Compound  Symmetry  System  Theory  Calculated bandgap [eV]  expt.
VMgBr4  No. 10  -  SCAN0  5.62  -
wurtzite boron phosphide  -  -  HSE06  1.70  BP (F-43m): band gap 2.0 eV (300 K)
wakefieldite (yttrium orthovanadate)  -  P = 3 GPa  DD-r²SCANH  5.35  YVO4 (I41/amd) at ambient pressure: band gap 3.8 eV
Ga2NP  No. 156  (10-10) in-plane biaxial strain of +2.4%  HSE06  0.00  -